DFT results

V2OS3 (space group #12) by r²SCAN+rVV10 (remark: the magnetic order is undecided) → net moment 0.33 μB per atom
Fe3Rh5Si2 (space group #166) by DFT-r2SCAN → volume 13.0 Å³ per atom
Be13Si3B6C2 (space group #115) by DFT-HSE06 → calculated least direct gap 0.86 eV
Ni2GaAl3O8 (space group C2221) by DFT-r2SCAN → shear modulus 111 GPa, Young's modulus 287 GPa
Na4PbNiO3 (space group P4/mmm) by DFT-r2SCAN → volume 14.8 Å³ per atom
PbSn6GeS8 (space group #6) by r²SCAN+rVV10 → shear modulus 21 GPa, Young's modulus 51 GPa
Zr2Re3Zn(0001) slab (space group #194) by DFT-r2SCAN → surface energy 2.36 J/m²
Al2O3 (aluminum oxide) (space group #12) by r²SCAN+U → energy of formation -3.34 eV per atom [observed: Al2O3 (phase not stated): formation enthalpy = -1676 kJ/mol (298.15 K)]
Cs3Ca7Cl2F15 (space group #63), spin polarisation off by DFT-r2SCAN → energy of formation -3.83 eV per atom
Ca2TiReO6(11-2) slab (space group #14) by DFT-r2SCAN → ionization potential 4.19 eV
Cu3Ge2Sb5 (space group I-43m) by r²SCAN+rVV10 → net moment 0.00 μB per atom
Ag2HgGeTe4 (space group #82) by r²SCAN+D4 → density 6.51 g/cm³, energy above competing phases -2 meV/atom
NbMoFeRu3ZnSn (space group #129) by DFT-PBEsol (remark: the magnetic order is undecided) → largest atomic moment 0.94 μB, magnetisation 0.00 T, size of the spin polarisation at Fermi level 0.00 %, lead of parallel spins over the best other order -1 meV per magnetic atom
Ag2ZrGa (space group Pmma) by DFT-r2SCAN → energy of formation -0.33 eV per atom
Ta3NiH4 (space group #161) by DFT-r2SCAN → density 13.23 g/cm³, energy above competing phases 153 meV/atom, cohesive energy 4.79 eV/atom, states at Fermi level 0.51 per eV per atom
Be3SiS5(11-20) slab (space group #186) by DFT-r2SCAN (remark: perhaps lowered by a distortion) → surface energy 0.19 J/m²
Sr2WO4S (space group #2) by DFT-r2SCAN → volume 18.4 Å³ per atom
InHf3N5 (space group #63) by DFT-r2SCAN → volume 12.1 Å³ per atom
Li2BeF4 (space group Fd-3m) by DFT-r2SCAN → volume 8.2 Å³ per atom [observed: Li2BeF4 (R-3): volume = 10.82 Å³/atom (diffraction)]
RbTlFeCrVO5(PO4) (space group #12) by DFT-r2SCAN → volume 14.7 Å³ per atom
Ba5GeN2 (space group #6), spin polarisation off by DFT-r2SCAN → density 4.65 g/cm³, cohesive energy 3.56 eV/atom, states at Fermi level 0.469 per eV per atom
Ga4VO8 (space group #12) by DFT-HSE06 → Young's modulus in HSE06 215 GPa, shear modulus in HSE06 83 GPa, bulk modulus 179 GPa
Mg7Fe22O40 (space group #8) by r²SCAN+U → shear modulus 72 GPa, Young's modulus 189 GPa
AlPO4 (aluminium phosphate) (space group #1) by DFT-HSE06 → calculated least direct gap 6.51 eV